First-principles data

With r2SCAN, we obtain for beta-quartz silicon dioxide (biaxially strained by +2% in the (10-10) plane) a volume of 14 Å³ per atom. Measurements on unstrained SiO2 (P6222) find a volume of 13.23 Å³/atom (diffraction).
Calculations on AgCoNi (P3m1) (-1.5% uniaxial strain parallel to [0001]) with PBEsol (remark: doubtful) yield a volume of 13 Å³ per atom.
With PET-OMAD-S (machine-learned potential), we obtain for AsNbPTa (Imm2) a volume of 16 Å³ per atom.
With LDA, we obtain for pyrite-type platinum diantimonide (Pa-3) a volume of 22 Å³ per atom. Measurements on it find a volume of 22.28 Å³/atom (diffraction).
With PET-OMat-S (machine-learned potential), we obtain for SnGe (P63mc) (-0.8% uniaxial strain along [11-20]) a volume of 30 Å³ per atom.
Calculations on Co3NiRuSi10 (Imm2) (biaxially strained by +3% in the (001) plane) with r2SCAN yield a volume of 13 Å³ per atom.
Calculations on Sc2GaAlO6 (Cm) with PBE yield a volume of 11 Å³ per atom.
With MACE-MPA-0 (machine-learned potential), we obtain for manganese(II) titanate-II (biaxially strained by -3% in the (0001) plane) a volume of 11 Å³ per atom. When unstrained MnTiO3 (R-3) is measured, the volume is 10.89 Å³/atom (diffraction).
With optB86b-vdW, we obtain for CaO4Sr (I422) (+3% uniaxial strain parallel to [001]) a volume of 13 Å³ per atom.
With PBE, we obtain for NbO8Ta3 (P2/m) a volume of 12 Å³ per atom.
With MACE-MPA-0 (machine-learned potential), we obtain for AsBaNbO6 (P312) a volume of 15 Å³ per atom.
With CHGNet 0.3.0 (machine-learned potential), we obtain for HfZrTi2O8 (C2/m) (-0.75% uniaxial strain along [001]) a volume of 12 Å³ per atom.
With r2SCAN, we obtain for AlIn5P6 (Cm) (+3% uniaxial strain parallel to [001]) a volume of 25 Å³ per atom.
Calculations on BaGa2Pb2Zr (Amm2) with PBE yield a volume of 29 Å³ per atom.
Calculations on C2LiNa (Imm2) (biaxially strained by +3% in the (010) plane) with PBE+D4 yield a volume of 16 Å³ per atom.
With r2SCAN, we obtain for MoSi6W2 (C222) (biaxially strained by -1% in the (001) plane) a volume of 13 Å³ per atom.
Calculations on AlB2GaN4 (Amm2) (+1% uniaxial strain parallel to [100]) with r2SCAN yield a volume of 8 Å³ per atom.
Calculations on α-zirconium monosilicide with PET-OMAD-S (machine-learned potential) yield a volume of 17 Å³ per atom. In the lab, it shows a volume of 17.41 Å³/atom (diffraction).
Calculations on lithium chromium oxide (LiCrO2) (C2/m) with SevenNet-l3i5 (machine-learned potential) (remark: doubtful) yield a volume of 9 Å³ per atom. Measurements on LiCrO2 (R-3m) find a volume of 8.76 Å³/atom (diffraction).
With r²SCAN+rVV10, we obtain for SSeSn (C2/m) a volume of 25 Å³ per atom.
Calculations on LuNi2 Laves phase (Fd-3m) (+1.6% uniaxial strain parallel to [001]) with PET-OMAD-S (machine-learned potential) yield a volume of 14 Å³ per atom. Experiment gives unstrained LuNi2 (Fd-3m) a volume of 14.81 Å³/atom (diffraction).
With SevenNet-0 (machine-learned potential), we obtain for YScInAlO6 (R3) (-1.5% uniaxial strain along [1-100]) a volume of 12 Å³ per atom.
With r2SCAN, we obtain for awaruite (FeNi3) a volume of 11 Å³ per atom. Experiment gives FeNi3 (Pm-3m) a volume of 11.14 Å³/atom (diffraction).
Calculations on SnGe7Si2 (R3m) (-2% biaxial strain in the (0001) plane) with PET-MAD-S 1.6 (machine-learned potential) yield a volume of 23 Å³ per atom.
Calculations on hafnium orthosilicate (HfSiO4) (Fmmm) (-0.8% uniaxial strain parallel to [010]) with r2SCAN yield a volume of 23 Å³ per atom. As measured, unstrained HfSiO4 (I41/amd) has a volume of 10.73 Å³/atom (diffraction).
With CHGNet 0.3.0 (machine-learned potential), we obtain for NbP (P-6m2) a volume of 16 Å³ per atom.
With PBE, we obtain for zeta′-Au5Sn a volume of 19 Å³ per atom. In experiments on it, the volume is 17.88 Å³/atom (diffraction).
With PBEsol, we obtain for cubic zirconium mononitride (+0.75% uniaxial strain parallel to [001]) a volume of 12 Å³ per atom. In experiments on unstrained ZrN (Fm-3m), the volume is 11.99 Å³/atom (diffraction).
Calculations on Cu3Au-type Pt3Sn (at 4 gigapascals) with r2SCAN yield a volume of 16 Å³ per atom. In experiments on Pt3Sn (Pm-3m) at ambient pressure, the volume is 16.00 Å³/atom (diffraction).
Calculations on NbSe8Sn2W (P3m1) (at 6 gigapascals) with rev-vdW-DF2 yield a volume of 21 Å³ per atom.
With MACE-MPA-0 (machine-learned potential), we obtain for BaBi2HfO6 (R32) a volume of 17 Å³ per atom.
Calculations on Al2PtRh (P4/mmm) (biaxially strained by -2.25% in the (001) plane) with PW91 yield a volume of 14 Å³ per atom.